First-principles data

PBEsol predicts that Na6PBi in P-6m2, No. 187 has a bulk elastic modulus of 22 GPa. MACE-MPA-0 (machine-learned potential) predicts that YBa2Cu3O7 in Pmmm (+1% uniaxial strain along [100]) has a cell volume per atom of 14 Å³/atom. Measurements on unstrained YBa2Cu3O7 (Pmmm) find a volume of 13.33 Å³/atom (diffraction). PBEsol gives In2FBr in P4/mmm, No. 123 a cell volume per atom of 29 Å³/atom. GW (G₀W₀@PBE) gives orthorhombic BaTiO3 (lattice parameters set to PbTiO3 values) a calculated minimum direct energy gap of 4.315 eV. Measurements on unstrained BaTiO3 (tetragonal, P4mm) find a smallest direct gap of 3.05 eV (single crystal, 298 K, from k^2 extrapolation, optical absorption edge). PBE gives BeCd2Se2Te in P3m1, No. 156 a bulk elastic modulus of 48 GPa. PBEsol predicts that Ba2InSbO6 in P4/mmm, No. 123 has a C44 of 68.00 GPa, a Voigt-Reuss-Hill Poisson ratio ν_VRH of 0.253, a polycrystalline longitudinal elastic wave velocity v_l of 5.831 km s⁻¹, a transverse elastic wave velocity in the polycrystal of 3.351 km s⁻¹ and a θ_D from the mean sound velocity of 456.1 K. non-SCC DFTB (tight binding) gives Si5C3 in P-43m (+1.5% biaxial strain in the (001) plane) a strain energy E_s of 3.919 meV atom⁻¹ and an avg. in-plane stress (+ = tension) of 2.796 GPa. PET-OMat-S (machine-learned potential) predicts that Li3NbS2Te2 in Cmm2 has a cell volume per atom of 27 Å³/atom. MACE-MPA-0 (machine-learned potential) predicts that AsGa2AlP4 in P-4m2, No. 115 has a softest optical mode frequency at q = 0 (negative if unstable) of -38.18 cm-1. r2SCAN gives an ultrathin sheet of VW2S3Se3 (lattice parameters set to NbW2S3Se3 values) a density of states N(E) averaged over approximately E_F ± 0.2 eV of 0.355 states/eV per atom. GW (G₀W₀@PBE) predicts that MgZnSSe in P3m1, No. 156 has a calculated minimum direct energy gap of 2.846 eV. optB88-vdW gives AgAuTe in Cmcm (remark: doubtful: it relaxed to a cell whose proportions differ from the given one's by over 8%) a cell volume per atom of 25 Å³/atom. WC gives a sheet of W4Te3S5 (-0.75% biaxial strain in its plane) a density of states N(E) averaged over approximately E_F ± 0.2 eV of 0.252 states/eV per atom. PET-OMAD-S (machine-learned potential) predicts that ZrTa4C5 in R-3m, No. 166 has a softest optical mode frequency at q = 0 (negative if unstable) of 77.82 cm-1. LDA predicts that MgGeN2 in P3m1, No. 156 has a shear modulus (VRH average) of 78.47 GPa, a Hill Young's modulus E_H of 199.2 GPa, a C11 of 266.8 GPa, a C12 of 100.2 GPa and a C13 of 65.29 GPa. PBE+D3(BJ) predicts that TaWMo2S8 in Pmm2 (+1.6% uniaxial strain along [001]) has a d_max from S to its first coordination shell of 2.453 angstrom and a mean transverse normal strain of -0.251 %.